First-principles data

formula, symmetry, case, method, remark, result, measured
RhPt, "Pmmn, orthorhombic", -, DFT-LDA, -, volume 14 Å³ per atom, -
AlSc₂BiN₄, "Pmmm, orthorhombic", -, hybrid DFT (HSE06), -, lowest optical phonon at the zone centre (negative if imaginary) -231.8 cm⁻¹, -
Pt₁₀TaHf, "C2/m, monoclinic", -3% equibiaxial strain in (001), DFT (r2SCAN), doubtful, energy relative to the unstrained cell 28.68 meV/atom, -
Nowotny–Juza CdLiAs, -, -, PET-OMAD-S (machine-learned potential), -, formation energy -0.5 eV per atom, -
Al₃CuTi, "P3m1, trigonal", -, DFT (r2SCAN), -, volume 16 Å³ per atom, -
AlCr₂Mo, "Fm3̄m, cubic", -, AM05, -, volume 13 Å³ per atom, -
Y4Au3Li, P4/mmm, +1.2% biaxial strain in the (001) plane, DFT (PBEsol), -, lowest optical phonon at the zone centre (negative if imaginary) 36.84 cm⁻¹, -
LaLiOSe, P4/nmm, -, DFT (r2SCAN), -, static dielectric constant 17, -
Gd₂Si₂O₇, "C2/m, monoclinic", -, DFT (PBEsol), -, largest spin moment on one atom 6.860 μB, -
Cu₂NaKSe₂, "P3̄m1, trigonal", -, WC, doubtful: it includes the strain energy of another functional's geometry, formation energy -0.6 eV per atom, -
V₂LuLaO₈, "I4̄m2, tetragonal", -, PET-MAD-S 1.6+D3(BJ) (machine-learned potential), -, shear modulus (Hill average) 39.11 GPa; Young's modulus (Hill average) 105.8 GPa; highest zone-centre vibration of the computed cell 871.9 cm⁻¹; energy of mixing from LaVO4 and LuVO4 in the I41/amd structure 30.98 meV/atom; Poisson's ratio (Hill average) 0.353; longitudinal speed of sound in a polycrystal 5.621 km/s, -
KCl, "P6₃/mmc, hexagonal", -, DFT (PBEsol), -, volume 38 Å³ per atom, "KCl (Fm-3m): volume = 31.08 Å³/atom (298 K, diffraction)"